Computed values

| Compound | Symmetry | System | experiment | Theory | Energy of formation [eV/atom] |
|---|---|---|---|---|---|
| LaGdFe$_{2}$O$_{6}$ | #26 | - | - | r²SCAN+U | -2.82 |
| TaCI | C2/m | - | - | r²SCAN+rVV10 | -0.20 |
| Be2BrF3 | P21 | - | - | DFT (r2SCAN) | -2.90 |
| Be$_{4}$Cr$_{3}$O$_{13}$ | #81 | - | - | DFT (r2SCAN) | -2.13 |
| (C2H3N3)2(I2) | P-1 | - | - | r²SCAN+D4 | 0.01 |
| NaLi2BeAlS4 | Pc | - | - | r²SCANh | -1.30 |
| NaMnSe$_{2}$ | #6 | - | - | r²SCAN+rVV10 | -0.82 |
| beryllium molybdate | #20 | - | - | DFT (r2SCAN) | -2.36 |
| InCrO$_{3}$ | #161 | - | - | r²SCAN+U | -2.11 |
| CaNi(CN)2 | P21/m | - | - | r²SCAN+rVV10 | -0.40 |
| Ni$_{2}$Ta$_{9}$S$_{6}$ | #189 | - | - | r²SCAN+rVV10 | -0.85 |
| Ni$_{2}$Si$_{3}$P | #224 | - | - | DFT-PBE | -0.26 |
| Lu4V3ReO14 | R-3m | - | - | PBE0 | -2.98 |
| potassium monoferrite | #19 | - | KFeO2 (Pbca): formation enthalpy = -691 kJ/mol (298 K, thermochemical tables) | r²SCAN+U+rVV10 | -1.79 |
| Sc$_{3}$Cr$_{3}$S$_{7}$ | #146 | - | - | DFT (r2SCAN) | -1.55 |
| BaSn | #63 | - | - | DFT (r2SCAN) | -0.85 |
| mercuric bromoiodide | #59 | - | - | r²SCAN+D3 | -0.42 |
| CsRbAu$_{2}$ | #59 | - | - | DFT-PBE | -0.28 |
| KYS$_{2}$ | #186 | - | - | hybrid DFT (HSE06) | -2.07 |
| SrLaNiO$_{4}$ | #123 | - | - | DFT (r2SCAN) | -2.62 |
| Ce4Ni2C4N | Pmmm | - | - | DFT (r2SCAN) | -0.57 |
| La$_{13}$Mn$_{2}$Ag$_{4}$ | #71 | - | - | DFT (r2SCAN) | -0.03 |
| Zr5Pd2Au8Zn5 | I4/mmm | - | - | DFT-PBE | -0.52 |
| NiScSe | #62 | no spin | - | DFT (r2SCAN) | -0.88 |